Computed values

ordered Hf0.5Ti0.5O2 (P-4m2, tetragonal)
functional: GW (G0W0 from LDA)
calculated minimum direct band gap: 3.973 eV

LiLaV2O7 (I-4m2, tetragonal), +3% strain applied along the [110] axis
functional: PBE0
calculated minimum direct band gap: 2.381 eV

wurtzite boron phosphide, -1.5% strain applied along the [11-20] axis
functional: HSE06
calculated minimum direct band gap: 3.450 eV
experimental value: BP (F-43m): smallest direct gap 4.25 eV (film, photo- and electroreflectance)

cubic K3Bi (Fm-3m)
functional: LDA
calculated minimum direct band gap: 0.469 eV

CaPdBr6 (R-3, rhombohedral)
functional: HSE06
calculated minimum direct band gap: 1.671 eV

kesterite-type CZTS, shear strain of +4.5% between the [001] and [110] directions
functional: PBEsol
remark: doubtful: the gap is so narrow that the bands may be crossed or inverted
calculated minimum direct band gap: 0.089 eV

demicheleite-(Cl) (bismuth sulfochloride), biaxially strained by -0.5% in the (001) plane
functional: PBE+D3(BJ)
calculated minimum direct band gap: 1.919 eV
experimental value: unstrained BiSCl (Pnma): band gap 1.89 eV (experimental value quoted from Springer Materials)

zinc blende silicon carbide, +1.5% strain applied along the [110] axis
functional: r2SCAN
calculated minimum direct band gap: 4.915 eV
experimental value: unstrained SiC (3C, F-43m): smallest direct gap 6.0 eV (298 K)

GST124 (GeSb2Te4), two-dimensional (2D) nanosheet, +1% in-plane uniaxial strain perpendicular to the shortest lattice vector, other dimensions fixed
functional: HSE06@PBE
calculated minimum direct band gap: 0.771 eV

ScGaO3 (R32, rhombohedral)
functional: GW (G0W0 from PBE)
calculated minimum direct band gap: 5.768 eV

BTO (BaTiO3) (Amm2, orthorhombic), biaxially strained by +1% in the (001) plane
functional: HSE03
calculated minimum direct band gap: 4.073 eV
experimental value: unstrained BaTiO3 (tetragonal, P4mm): smallest direct gap 3.05 eV (single crystal, 298 K, from k^2 extrapolation, optical absorption edge)

magnesium germanium nitride (MgGeN2) (P3m1, trigonal)
functional: WC
calculated minimum direct band gap: 0.272 eV
experimental value: MgGeN2 (Pna21): band gap 4.28 eV (film, optical transmittance)